Simulation summary

GeSiN2O in Cm was studied in MACE-MPA-0 (machine-learned potential), where its volume per atom equals 13.1 Å^3/atom.
Within DFT (PBEsol), MgCoO2 (magnesium cobalt oxide) in Pmn21, orthorhombic (remark: not the ground state) is found to have a volume per atom of 12.1 Å^3/atom.
intermetallic Pt2NiCu9 in P4/mmm, tetragonal ((110) biaxial strain, ε = -3%) was studied in DFT (r2SCAN), where its volume per atom equals 11.8 Å^3/atom.
In2O3 (indium oxide) in C2/m, monoclinic ((100) biaxial strain, ε = +1%) was studied in PET-OMAD-S+D3(BJ) (machine-learned potential), where its volume per atom equals 13.1 Å^3/atom. Experiment gives unstrained In2O3 (R-3c) a volume of 12.61 Å³/atom (diffraction).
Within DFT (PBE), Cd2HgTe3 in Imm2 is found to have a volume per atom of 36.5 Å^3/atom.
GaAl2Sb3 in P3m1 was studied in DFT (PBEsol), where its volume per atom equals 29.1 Å^3/atom.
Within DFT (r2SCAN), monoclinic BiBaO3 in C2/m, monoclinic (ε_[010] = +0.5%, uniaxial) is found to have a volume per atom of 16.6 Å^3/atom. In experiments on unstrained BiBaO3 (C2/m), the volume is 16.51 Å³/atom (diffraction).
Ba2OCl2 in Cmmm, orthorhombic was studied in RPBE, where its volume per atom equals 30.1 Å^3/atom.
Within DFT (LDA), WCrSi4 (tungsten chromium silicide) in Cmmm, orthorhombic ((001) biaxial strain, ε = -1.6%) is found to have a volume per atom of 12.1 Å^3/atom.
Within DFT (PBEsol), GePb5C5Sn in Cm is found to have a volume per atom of 19.8 Å^3/atom.
Within PET-MAD-S 1.6 (machine-learned potential), Pb3ZnTe4 in R-3m is found to have a volume per atom of 31.9 Å^3/atom.
KCrBi2O7 (potassium chromium bismuth oxide) in C2, monoclinic was studied in DFT (PBEsol), where its volume per atom equals 17.5 Å^3/atom.
Within rev-vdW-DF2, HfVS4 (hafnium vanadium sulfide) in P-3m1, trigonal is found to have a volume per atom of 19.6 Å^3/atom.
Within PET-OMat-S (machine-learned potential), Al3PNSb in P3m1, trigonal is found to have a volume per atom of 19.4 Å^3/atom.
Within DFT (PBEsol), intermetallic Au9InSn2 in P2, monoclinic ((001) biaxial strain, ε = +2.4%) is found to have a volume per atom of 18.5 Å^3/atom.
Within DFT (PBE), Y2C2N4O in C2/c (+1% biaxial strain in the (001) plane) is found to have a volume per atom of 12.2 Å^3/atom.
Within DFT (PBEsol), TaNbN2 (tantalum niobium nitride) in P3m1, trigonal is found to have a volume per atom of 12.8 Å^3/atom.
Within SevenNet-l3i5+D3(BJ) (machine-learned potential), ferroelectric NbLiO3 in R3c, rhombohedral (starting from the R3c structure) is found to have a volume per atom of 10.8 Å^3/atom. Experiment gives it a volume of 10.62 Å³/atom (293 K, diffraction).
GaB5N4P2 in Cm, monoclinic was studied in PBE+D3(BJ), where its volume per atom equals 12.4 Å^3/atom.
Within GFN1-xTB (tight binding), BC8 Ge (at 8 GPa) is found to have a volume per atom of 20.5 Å^3/atom. When Ge (Fd-3m) at ambient pressure is measured, the volume is 22.64 Å³/atom (298 K, diffraction).
intermetallic Co4AgCu3 in I4/mmm, tetragonal was studied in SevenNet-l3i5 (machine-learned potential), where its volume per atom equals 12.3 Å^3/atom.
Within PET-OMat-S (machine-learned potential), CsBiF6 (cesium bismuth fluoride) in R-3, rhombohedral ((0001) biaxial strain, ε = -1%) is found to have a volume per atom of 20.7 Å^3/atom. Measurements on unstrained CsBiF6 (R-3) find a volume of 18.78 Å³/atom (diffraction).
Ag2NiSn in Pm was studied in MACE-MPA-0 (machine-learned potential), where its volume per atom equals 17.5 Å^3/atom.
Within EAM (force field), intermetallic TiTaAl6 in Cmmm, orthorhombic ((010) biaxial strain, ε = +1.5%) (remark: doubtful: it relaxed to a cell whose proportions differ from the given one's by over 8%) is found to have a volume per atom of 16.9 Å^3/atom.
HfWO5 (hafnium tungsten oxide) in Pm, monoclinic was studied in DFT (PBE), where its volume per atom equals 14.0 Å^3/atom.
Within DFT (PBEsol), RbGeBr2I in P4/mmm (at 2 GPa) is found to have a volume per atom of 32.5 Å^3/atom.
Within DFT (PBEsol), intermetallic MoMnAl in I4mm, tetragonal is found to have a volume per atom of 13.2 Å^3/atom.
ZrFe6Si6 (zirconium iron silicide) in P6/mmm, hexagonal was studied in DFT (PBE) (remark: not the ground state), where its volume per atom equals 12.4 Å^3/atom.
Ti3AlB2 (titanium aluminum boride) in P63/mmc, hexagonal was studied in PET-MAD-S 1.6 (machine-learned potential), where its volume per atom equals 13.8 Å^3/atom.
Within DFT (PBEsol), intermetallic Ru7Ir3 in P-6m2, hexagonal is found to have a volume per atom of 13.6 Å^3/atom.
Within DFT (LDA), SnZnO2 (tin zinc oxide) in P3m1, trigonal is found to have a volume per atom of 14.8 Å^3/atom.
intermetallic Be3Ti in R-3m, rhombohedral (ε_[11-20] = +2.4%, uniaxial) was studied in DFT (PBEsol), where its volume per atom equals 10.2 Å^3/atom.